Calculated properties

crystal; space group; system; theory; remark; magnetic moment [μB per atom]; lab value
L12 Ni₃Fe; Pm-3m; uniaxial strain ∥ [001]: +1%; r2SCAN+rVV10; -; 1.30; unstrained Fe0.25Ni0.75 (Pm-3m): saturation moment per atom = 1.22 μB (single crystal, 300 K, atomically ordered, volume magnetization)
MnFe₂Ni₉; Cmmm; (001) biaxial strain, ε = +1.6%; BLYP; -; 1.22; -
Ni3Pd; Fm-3m; at 2.5 GPa; DFT (r2SCAN); -; 0.60; Ni0.75Pd0.25 (alloy, Fm-3m) at ambient pressure: saturation moment per atom = 0.59 μB
SrMn₄O₉; Pmmn; -; DFT (r2SCAN); -; 0.86; -
MnFeAl₂; P4/mmm; -; DFT (PBE); -; 0.63; MnFeAl2 (alloy, Pm-3m): saturation moment per atom = 0.44 μB (2 K, SQUID)
Y₃TiO₆; P-62m; -; HSEsol; -; 0.09; -
CoAgCu₂; Pmm2; uniaxial strain ∥ [001]: +1.6%; DFT-LDA; -; 0.36; -
MnFeNi2; C2/m; -1% uniaxial strain along [100]; DFT (PBE); not the ground state; 1.33; -
NaFeSnO4; Pmc21; -; DFT (r2SCAN); -; 0.00; -
Ta₅CrC₆; C2/m; -; DFT (PBEsol); -; 0.15; -
hcp Co; -; -; DFT (r2SCAN); -; 1.74; saturation moment per atom = 1.72 μB (extrapolated to 0 K)
ScFe₂; Fd-3m; -; DFT (PBEsol); -; 0.84; ScFe2 (P63/mmc): net moment = 0.773 μB/atom (at 4 K, from magnetisation isotherms, on a powder)
Fe₂PdPt₃Ni₂; Pmmm; -; rVV10; -; 1.14; -
C14 Laves phase NbFe₂; P6₃/mmc; -; DFT (PBE); -; 0.73; -
LiNiP₂O₇; C2; (100) biaxial strain, ε = +1.6%; r2SCAN+rVV10; -; 0.09; -
TiRhAl₂; I4/mmm; lattice parameters set to TiCoAl₂ values; DFT (PBE); -; 0.32; -